Simulation summary

Mg6Pt2Ag [P-3m1] by HSE06 -> ΔE_f -0.53 eV/atom
Al5As4Sb [R-3m] by PET-OMAD-S (machine-learned potential) -> lowest optical phonon frequency at Γ (imaginary shown as negative) 50.80 cm^-1
orthorhombic hafnium(IV) oxide [No. 61] by r2SCAN -> orientationally averaged effective hole mass (harmonic average) 1.714 m_0
triclinic GaBrI2 [No. 2], at 4 GPa by HSE06+D3 -> computed band gap 2.44 eV
orthorhombic W2Co3Ag3 [No. 38], +1.5% shear strain between [100] and [001] by LDA -> density of states N(E) averaged over approximately E_F ± 0.2 eV 1.027 states/eV per atom
Y5LiIn4 [P4/mmm], +2.4% uniaxial strain along [100], other dimensions held by r2SCAN -> mean nearest-neighbour distance 3.256 Å, min. In–1NN distance 3.223 Å, longest In bond length in the first coordination shell 4.042 Å
AuNi4 [Immm] by BEEF-vdW -> magnetization M 0.44 Bohr magnetons per atom
Ti3Ni4 [R-3], at 9 GPa by r2SCAN -> lattice parameter a 10.99 Å, c-axis lattice parameter 4.940 Å, crystal density 7.299 g/cm^3, mean nearest-neighbour distance 2.406 Å, min. Ni–1NN distance 2.396 Å, longest Ni bond length in the first coordination shell 3.029 Å; vs observed: Ti3Ni4 (R-3) at ambient pressure: a = 11.24, c = 5.077 Å (diffraction)
Sn4Se3Te, two-dimensional (2D) nanosheet, +1.5% biaxial strain in its plane by HSE06 -> CBM depth below vacuum 3.23 eV
trigonal CaPbZn2O2S2 [No. 156] by r²SCAN+rVV10 -> computed band gap 2.77 eV
tetragonal FeCo4Sn5 [No. 123] by LDA -> density of states N(E) averaged over approximately E_F ± 0.2 eV 0.898 states/eV per atom, near-E_F spin polarization -43.22 %, maximum site-projected spin moment 1.270 μ_B
monoclinic Ta3SBr7 [No. 8] by HSE12 -> computed band gap 1.88 eV
Cu3Pd3C2 [R32] by PBEsol -> cell volume per atom 12.0 A^3/atom
orthorhombic fluorotribromomethane [No. 62], at 6 GPa by LDA (remark: doubtful) -> electron band mass 2.67 m_0
tetragonal Hf2Co2Au [No. 127] by r2SCAN -> cell volume per atom 15.6 A^3/atom
trigonal VSiC2 [No. 156], -0.5% uniaxial strain along [11-20] by HSE12s -> density of states N(E) averaged over approximately E_F ± 0.4 eV 0.213 states/eV per atom
rhombohedral Ga4B3N6Sb [No. 160] by PBEsol -> density of states N(E) averaged over approximately E_F ± 0.4 eV 0.115 states/eV per atom
CdMg3Se2Te2 [R3m] by PBEsol -> computed band gap 1.15 eV
cubic Cr3Al [No. 223] by SevenNet-0 (machine-learned potential) -> polycrystalline longitudinal sound velocity 6.567 km s⁻¹, transverse wave speed c_T in a polycrystalline solid 3.140 km s⁻¹, Debye temperature from elastic constants 455.4 K
monoclinic Hf4CN3 [No. 15] by PET-OMAD-S (machine-learned potential) -> ΔE_f -1.76 eV/atom
rhombohedral HgMg3STe3 [No. 160] by MACE-MPA-0 (machine-learned potential) -> cell volume per atom 32.4 A^3/atom
monoclinic C6F4I2 [No. 14], +1% biaxial strain in the (001) plane by rVV10 -> orientationally averaged effective hole mass (harmonic average) 1.610 m_0
Ti2Nb2Si3 [R-3m] by MACE-MPA-0 (machine-learned potential) -> C11 124.0 GPa, C12 122.5 GPa, C13 116.3 GPa, C33 146.6 GPa, C44 29.61 GPa
monoclinic LiH3O2 [No. 12], +1.5% biaxial strain in the (001) plane by HSE06+D3 -> computed E_g^dir 6.992 eV, E_strained − E_unstrained 0.355 meV per atom, mean biaxial stress (tension positive) 0.922 GPa
FeSi-type ruthenium monosilicide, +2.4% uniaxial strain along [110] by r2SCAN -> computed E_g^dir 0.354 eV; vs observed: unstrained RuSi (P213): band gap 0.26 eV (electrical transport)
Ni2Pd8Ga [C2/m], spins alternating (110) planes by OFR2 -> magnetization M 0.00 Bohr magnetons per atom
tetragonal Pb4MgS3Se2 [No. 107], +4.5% shear strain between [100] and [001] by AM05 (remark: doubtful: the cells may differ in a second way, such as a distortion that only some of them made, so their differences needn't come from the stated change) -> orientationally averaged effective hole mass (harmonic average) 0.278 m_0
BaLaFeRuO6 [P-42c] by SevenNet-0 (machine-learned potential) -> cell volume per atom 13.0 A^3/atom
tetragonal MnCu14Al [No. 123] by PBEsol+DMFT -> computed band gap 0.00 eV
rhombohedral CaAl2P2 [No. 166] by N12 -> cell volume per atom 20.2 A^3/atom
K2NiF4-type La2NiO4, -1% biaxial strain in the (001) plane by PBEsol -> magnetization M 0.05 Bohr magnetons per atom
tetragonal YAlO2S [No. 99], -3.6% biaxial strain in the (001) plane by r2SCAN -> 50th-percentile optical transition energy 8.560 eV, E_strained − E_unstrained 42.53 meV per atom, mean biaxial stress (tension positive) -13.56 GPa